DFT results

Compound & Space group & System & observed & Method & Result \\
\hline
zinc gallium selenide ZnGa2Se2 & #12 & on the lattice of HgGa2Se2 & - & DFT-PBEsol & calculated band gap 0.93 eV \\
zirconium tin selenide ZrSn2Se6 & #12 & - & - & rVV10 & volume 26.9 Å³ per atom \\
Ir-In-Al compound Ir3In2Al & #123 & - & - & DFT-r2SCAN & lattice constant a 3.018 Å; lattice constant c 10.31 Å; density 14.74 g/cm³; mean distance to the nearest neighbour 2.698 Å; shortest distance from Al to its first shell of neighbours 2.598 Å; longest distance from Al to its first shell of neighbours 2.598 Å \\
Pd2Cl5F3 & #8 & - & - & DFT-PBEsol & lattice constant a 9.470 Å; lattice constant b 7.634 Å; lattice constant c 6.894 Å; density 3.974 g/cm³; mean distance to the nearest neighbour 2.113 Å; β of the conventional cell 131.4 ° \\
Zr-Au-Al compound ZrAuAl2 & #123 & - & - & DFT-HSE06 & energy of formation -0.62 eV per atom \\
titanium niobium tungsten nitride TiNb2WN4 & #25 & - & - & rev-vdW-DF2 & density of states within about 0.2 eV of the Fermi level 0.205 states/eV per atom \\
SiC & Imm2 & -1.5% biaxial strain in the (001) plane & unstrained SiC (R3m): volume 10.36 Å³/atom (diffraction) & PET-OMat-S+D3(BJ) (machine-learned potential) & volume 10.9 Å³ per atom \\
Sr2GeS4 & P21/m & - & - & AM05 & volume 25.2 Å³ per atom \\